Simulation summary

Task: estimate the PBEsol result for MgSc2O (magnesium scandium oxide) (R3m).
Answer: lowest optical phonon at the zone centre (negative if imaginary) 112.2 cm⁻¹, resistivity from phonons at 300 K (in the basal plane) 31.12 μΩ cm, resistivity from phonons at 300 K (along c) 80.36 μΩ cm, electron-phonon coupling constant λ 0.391 and electrons' mean free path at 300 K 4.322 nm

Task: estimate the HSE06 result for TiPtAu (I4mm).
Answer: calculated band gap 0.00 eV

Q: What does r2SCAN give for NbAl3 (P4/mmm)?
A: The density is 4.387 g/cm³, the mean distance to the nearest neighbour is 2.785 Å, the lattice constant a is 2.785 Å, the lattice constant c is 8.481 Å and the mean distance from the Nb site to its 12 nearest neighbours is 2.854 Å.
Experimentally, NbAl3 (DO22, I4/mmm) has a density of 4.5 g/cm³ (approximate).

Task: estimate the r2SCAN result for B2 TiCo.
Answer: net magnetic moment 0.45 μB/atom

Q: What does PBEsol give for Mg2SnO4 (Cmc21) (at 5 GPa)?
A: The lowest optical phonon at the zone centre (negative if imaginary) is -33.21 cm⁻¹, the mean electronic relative permittivity is 3.847 and the long-wavelength refractive index (mean over directions) is 1.961.

Q: What does r2SCAN give for Ba2GaO3Br (P4/nmm) (fixed Ba2InO3Br cell)?
A: The lowest optical phonon at the zone centre (negative if imaginary) is -184.7 cm⁻¹, the mean electronic relative permittivity is 4.115, the long-wavelength refractive index (mean over directions) is 2.029 and the birefringence (extraordinary less ordinary index) is -0.104.

Q: What does PET-MAD-S 1.6 (machine-learned potential) give for WPd2 (Immm) (remark: without LO-TO splitting)?
A: The highest zone-center phonon frequency is 224 cm-1.

Task: estimate the r2SCAN result for NiAs-type PtSn (P63/mmc) (-0.8% biaxial strain in the (11-20) plane).
Answer: lattice constant a 4.121 Å, lattice constant c 5.434 Å, density 12.93 g/cm³, mean distance to the nearest neighbour 2.732 Å, shortest distance from Sn to its first shell of neighbours 2.747 Å and longest distance from Sn to its first shell of neighbours 2.750 Å
As measured, unstrained PtSn (niggliite, nickeline group, P63/mmc) has a density of 13.18 g/cm³. As measured, unstrained PtSn (P63/mmc) has a = 4.103, c = 5.428 Å (diffraction).

Q: What does PBEsol give for Cd2HgZn3Te6 (P3m1)?
A: The hole mass (harmonic mean over directions) is 0.132 m_e, the shear modulus (Hill average) is 17.70 GPa, the Young's modulus (Hill average) is 46.91 GPa, the elastic constant C11 is 68.51 GPa and the elastic constant C12 is 34.26 GPa.

Q: What does HSE06 give for YHf2NbO8 (yttrium hafnium niobium oxide) (I-4) (fixed ScHf2NbO8 cell)?
A: The calculated smallest direct gap is 5.209 eV.

Task: estimate the PET-OMat-S (machine-learned potential) result for the W-Cu-Rh compound W2CuRh (Pmm2).
Answer: formation energy 0.09 eV/atom

Q: What does rVV10 give for Cd2MnI5Cl (Cm) (+1.5% uniaxial strain along [100])?
A: The calculated band gap is 1.10 eV.